compound & space group & system & method & remark & result & observed \\
\hline
rutile GeO$_{2}$ & P4$_{2}$/mnm, tetragonal & point defect Se$_\text{Ge}$, 25% Se & AM05 & - & calculated widest gap near the Fermi level 1.486 eV; calculated gap between filled and empty levels 1.486 eV & undoped GeO2 (rutile, P42/mnm): band gap = 4.68 eV \\
monoclinic CaZnTeO$_{5}$ & C2/c, monoclinic & - & GW (G0W0 from HSE06) & - & calculated widest gap near the Fermi level 4.910 eV; calculated gap between filled and empty levels 4.910 eV & - \\
rhombohedral GaS & R$\bar{3}$m, rhombohedral & point defect Fe$_\text{Ga}$, 1 in 14 & HSE06 & doubtful & calculated widest gap near the Fermi level 1.085 eV & GaS (3-layer polytype, R-3m): band gap = 2.55 eV (film, room-temperature photoluminescence) \\
trigonal InGa$_{2}$Al$_{3}$N$_{6}$ & P31m, trigonal & point defect Ge$_\text{Ga}$, 1 in 6 & HSE06 & - & calculated widest gap near the Fermi level 3.168 eV; calculated gap between filled and empty levels 0.000 eV & - \\
monoclinic Mg$_{2}$Cd$_{3}$S$_{3}$Se$_{2}$ & Cm, monoclinic & point defect N$_\text{S}$ (next to 1 Cd and 3 Mg), 1 in 9 & DD-r2SCANH & doubtful: the k-mesh, or the interpolation on it, may be too coarse & calculated widest gap near the Fermi level 2.223 eV & - \\
BN & F-43m & Pt substituting for B, 1 in 27 & LDA & doubtful: the moment doesn't fit the electron count, so bands are partly filled on this k-mesh & calculated widest gap near the Fermi level 2.247 eV; calculated gap between filled and empty levels 0.000 eV & undoped BN (cubic, F-43m): band gap = 6.4 eV \\
AgAlSSe & I212121 & Ga substituting for Al, 1 in 8 & evGW0@PBEsol & - & calculated widest gap near the Fermi level 2.314 eV; calculated gap between filled and empty levels 2.314 eV & - \\
laitakarite (Bi$_{4}$Se$_{3}$) & R$\bar{3}$m, rhombohedral & point defect Cr$_\text{Bi}$ (6-fold site), 1 in 16 & SCAN0 & - & calculated widest gap near the Fermi level 0.508 eV; calculated gap between filled and empty levels 0.508 eV; largest spin moment on one atom 3.364 μB & - \\